{"formula": "Nb1 O5 Ta1", "sg": "No. 26", "case": "ε_biax = +1.2% in the (010) plane", "xc": "DFT (PBEsol)", "strain normal to the (010) plane [%]": 0.168}
{"formula": "Co2 Cu1 Ru1", "sg": "No. 8", "case": "ε_biax = +3% in the (100) plane", "xc": "DFT (PBE)", "net magnetic moment [μB per atom]": 1.0}
{"formula": "Co1 Ge1 Ni1 Si1", "sg": "No. 25", "case": "ε_biax = +1.2% in the (010) plane", "xc": "DFT (PBEsol)", "density of states within about 0.2 eV of the Fermi level [states/eV per atom]": 0.559, "mean Fermi velocity [10⁵ m/s]": 2.983, "energy relative to the unstrained cell [meV/atom]": 2.200, "mean in-plane stress, positive in tension [GPa]": 2.020}
{"formula": "Sb2SiO5", "sg": "Cmc21", "xc": "DFT (PBE)", "hole mass (harmonic mean over directions) [m_e]": 2.056}
{"formula": "C1 N1 V2", "sg": "No. 123", "case": "(110) biaxial strain, ε∥ = -2.4%, ε⊥ = 0", "xc": "PET-OMat-S (machine-learned potential)", "lowest optical phonon at the zone centre (negative if imaginary) [cm⁻¹]": 51.46}
{"formula": "cubic perovskite sodium niobium oxide", "xc": "DFT (PBE)", "volume [Å³ per atom]": 13, "measured": "volume = 12.24 Å³/atom (diffraction)"}
{"formula": "elemental silver (Ag)", "sg": "No. 229", "xc": "revPBE", "remark": "doubtful", "density of states within about 0.2 eV of the Fermi level [states/eV per atom]": 0.285}
{"formula": "lithia (Li2O)", "sg": "No. 225", "case": "under 4.5 GPa", "xc": "GLLB-SC", "hole mass (harmonic mean over directions) [m_e]": 1.656}
{"formula": "Pt4PdNi3Si8", "sg": "Pm", "xc": "MACE-MPA-0 (machine-learned potential)", "remark": "without LO-TO splitting", "highest zone-center phonon frequency [cm⁻¹]": 409}
{"formula": "hcp titanium", "xc": "DFT (PBEsol)", "density of states within about 0.2 eV of the Fermi level [states/eV per atom]": 1.057, "mean Fermi velocity [10⁵ m/s]": 2.774}
{"formula": "Bi1 Ni2 Sb1 Y2", "sg": "No. 160", "case": "ε_biax = -3% in the (0001) plane", "xc": "DFT (PBEsol)", "energy relative to the unstrained cell [meV/atom]": 22.36, "mean in-plane stress, positive in tension [GPa]": -5.766}
{"formula": "ordered Si0.5Sn0.5", "sg": "No. 225", "xc": "DFT-LDA", "remark": "doubtful: it includes the strain energy of another functional's geometry", "energy relative to the P3m1 structure [meV/atom]": 139.5}